Computed values

## CsCl-type LiAg (Pm-3m)
PBE results
average volume per atom: 16.0 Å³ per atom
experimental value: volume 15.90 Å³/atom (diffraction)

## rock-salt scandium arsenide
PET-OMat-S (machine-learned potential) results
average volume per atom: 20.7 Å³ per atom
experimental value: volume 20.39 Å³/atom (diffraction)

## cristobalite-type BPO4 (I-4), +3% biaxial strain in the (100) plane
PBEsol+D3 results
electron effective mass m*: 1.17 m_e

## β-cristobalite SiO2 (I-42d), at 4 GPa
PBEsol results
volumetric change: -14.66 %